Computed values

rhombohedral Zn<sub>2</sub>SSe in No. 160 / PBEsol / elastic constant C33: 129.6 GPa / elastic constant C44: 27.24 GPa
trigonal Zn<sub>5</sub>Hg<sub>3</sub>Se<sub>8</sub> in No. 156 / PET-OMat-S (machine-learned potential) / elastic constant C44: 18.68 GPa
rhombohedral WTa<sub>3</sub>C<sub>4</sub> in No. 166, at 20 gigapascals / PBEsol / volume: 10.2 Å³ per atom
orthorhombic SnSiO<sub>4</sub> in No. 47, at 20 gigapascals / r2SCAN / volume: 9.4 Å³ per atom
rhombohedral CaB<sub>2</sub>MnO<sub>6</sub> in No. 148 / PBE+U / formation energy: -2.73 eV per atom
CuAlCl2Br2 in Cm, +1% uniaxial strain along [010] / PBE+D3(BJ) / calculated smallest direct gap: 1.562 eV [measured: unstrained CuAlCl2Br2 (alloy, P-42c): optical gap 4.39 eV (diffuse reflectance onset)]
K2Zn6O7 in P42/mnm, +1.5% biaxial strain in the (100) plane / PBEsol / calculated smallest direct gap: 0.785 eV
tetragonal AlCuGeSe<sub>4</sub> in No. 82 / PBEsol / hole mass (harmonic mean over directions): 0.279 m_e
Zr3Cl4F2, sheet, -1.5% uniaxial strain in its plane, at right angles to a shortest lattice vector / PBEsol / calculated band gap: 1.04 eV
rhombohedral Mn<sub>3</sub>FeO<sub>7</sub> in No. 148 / PBE+U / formation energy: -1.78 eV per atom
γ-CuBr / r2SCAN / calculated band gap: 0.86 eV [measured: band gap 3.0 eV (zincblende, direct, approximate)]
HfPtS4 in P2/m, -1.2% biaxial strain in the (100) plane / revPBE / calculated band gap: 0.68 eV